DFT results

When InTe [R3m] (-1.5% biaxial strain in the (0001) plane) is calculated with optB86b-vdW, the computed smallest direct gap is 0.555 eV. Measurements on unstrained InTe (I4/mcm) find a band gap of 0.22 eV (polycrystal, optical absorption).
When Al3 Ga5 P8 [P3m1] is calculated with PET-OMat-S (machine-learned potential), the bulk modulus is 79 GPa.
When Ba2 Ca1 Sb2 Sc1 [P-4m2] is calculated with HSE12s, the computed band gap is 0.00 eV.
We ran PET-OMat-S (machine-learned potential) on HgBe3S2Te2 [Cm] and found that its highest zone-centre vibration of the computed cell is 649.7 cm⁻¹.
We ran vdW-DF-cx on Na1 S1 [C2/m] and found that its volume is 21.5 Å³ per atom. Measurements on Na1 S1 (R-3m) find a volume of 26.23 Å³/atom (diffraction).
We ran HSE06 on Co6 Ga1 Si4 Zn1 [P6/mmm] (remark: doubtful) and found that its volume is 12.8 Å³ per atom.
When Al7 Cu1 [Pmmm] is calculated with r2SCAN, the density is 3.423 g/cm³, the mean distance to the nearest neighbour is 2.725 Å, the lattice constant a is 2.818 Å, the lattice constant b is 3.884 Å, the lattice constant c is 11.19 Å and the mean distance from the Cu site to its 12 nearest neighbours is 2.746 Å.
When Cd1 Se4 Te1 Zn4 [R3m] (-1.6% biaxial strain in the (11-20) plane) is calculated with HSE06, the computed band gap is 0.68 eV.
When LaNi2Mg [R-3m] is calculated with PBEsol, the volume is 18.9 Å³ per atom.
We ran PBEsol on B5N3P2 [Imm2] and found that its shear modulus (Hill average) is 228.5 GPa, its Young's modulus (Hill average) is 524.5 GPa, its Poisson's ratio (Hill average) is 0.148, its Vickers hardness (empirical estimate) is 34.50 GPa, its longitudinal speed of sound in a polycrystal is 12.92 km/s and its transverse speed of sound in a polycrystal is 8.309 km/s.
When B4 Nb1 Ti1 [P6/mmm] (on the lattice of ZrTiB4) is calculated with r2SCAN, the resistivity from phonons at 300 K (in the basal plane) is 7.997 μΩ cm, the resistivity from phonons at 300 K (along c) is 9.116 μΩ cm, the electron-phonon coupling constant λ is 0.369 and the electrons' mean free path at 300 K is 11.61 nm.
When RbAgS [P-6m2] is calculated with MACE-MPA-0 (machine-learned potential), the shear modulus (Hill average) is 16.89 GPa, the Young's modulus (Hill average) is 43.12 GPa, the elastic constant C11 is 75.43 GPa, the elastic constant C12 is 38.22 GPa, the elastic constant C13 is 13.01 GPa and the elastic constant C33 is 38.16 GPa.
We ran SevenNet-l3i5+D3(BJ) (machine-learned potential) on In1 Lu1 O6 Zn3 [R3m] and found that its formation energy is -1.91 eV per atom.
We ran LDA on Al2 Ca1 Ni3 [P6/mmm] (at 4 GPa) and found that its lowest optical phonon at the zone centre (negative if imaginary) is -30.98 cm⁻¹.
We ran HSE06+BSE on Ga1 O4 V1 [Cmcm] and found that its binding energy of the lowest direct exciton is 1.087 eV, its energy of the lowest bright exciton is 3.805 eV and its refractive index at 589 nm with excitons is 2.167.
When LiOsCl6 [P-1] is calculated with PBEsol, the formation energy is -0.81 eV per atom.